Calculated properties

## Ga2AlAs3 (I-4m2, No. 119)
PET-OMat-S+D3(BJ) (machine-learned potential) results
volume per atom: 22.9 Å³ per atom

## 1:2 ordered perovskite barium magnesium niobium oxide
LDA results
electron effective mass: 0.72 m_0

## LaY (P3m1, No. 156), +1.5% shear strain between [1-100] and [11-20]
r2SCAN results
remark: doubtful
mean Fermi velocity ⟨v_F⟩: 2.301 10⁵ m/s

## Mn2PI (P3m1, No. 156)
rVV10 results
density of states at the Fermi level: 0.494 states/eV per atom
mean Fermi velocity ⟨v_F⟩: 1.696 10⁵ m/s
maximum site-projected spin moment: 3.455 μB

## RbLiH2O2 (Pm, No. 6)
r²SCAN+D3(BJ) results
remark: doubtful: it includes the strain energy of another functional's geometry
enthalpy of formation: -1.50 eV atom⁻¹

## Be2YN2Cl (P-6m2)
PBE results
lattice parameter a: 3.124 angstrom
unit-cell edge length c: 8.430 angstrom
density ρ: 3.971 g/cm3
mean nearest-neighbour distance: 2.012 angstrom

## Cr3Mn3Zn2C2 (P-4m2)
PBEsol results
remark: doubtful
enthalpy of formation: 0.05 eV atom⁻¹

## GaAl2PAs2 (P3m1, No. 156)
HSE06@PBE results
calculated smallest valence-to-conduction band gap at the same k-point: 2.213 eV

## Al4AsSb3 (Cmmm, No. 65)
r2SCAN results
enthalpy of formation: 0.27 eV atom⁻¹

## MgGeN2 (magnesium germanium nitride) (R3m, No. 160), +2% biaxial strain in the (0001) plane, other dimensions held
PET-OMAD-S (machine-learned potential) results
remark: without LO-TO splitting
maximum zone-center phonon frequency (no LO-TO splitting): 789 cm⁻¹

## LiBiTeO6 (Imma, No. 74), +1.5% biaxial strain in the (001) plane
HSE06 results
calculated smallest valence-to-conduction band gap at the same k-point: 1.486 eV

## tetragonal barium metatitanate, at 4 GPa
rigid-ion Morse (force field) results
remark: doubtful
volume per atom: 12.5 Å³ per atom
expt.: BaTiO3 (P4mm) at ambient pressure: volume = 12.81 Å³/atom (298 K, diffraction)

## In2GeSiO7 (Cm, No. 8), +2.4% biaxial strain in the (001) plane
SCAN results
calculated smallest valence-to-conduction band gap at the same k-point: 2.822 eV

## AuGaNBr (R3m, No. 160)
PET-OMAD-S (machine-learned potential) results
volume per atom: 17.2 Å³ per atom

## CdZn3S4 (P3m1, No. 156)
B3LYP results
calculated smallest valence-to-conduction band gap at the same k-point: 3.097 eV
expt.: Cd0.25Zn0.75S (alloy, P63mc): band gap = 3.2 eV (film, optical absorption)

## Li4GeCO6 (C2, No. 5), at 4 GPa
HSE06@PBE results
calculated smallest valence-to-conduction band gap at the same k-point: 6.607 eV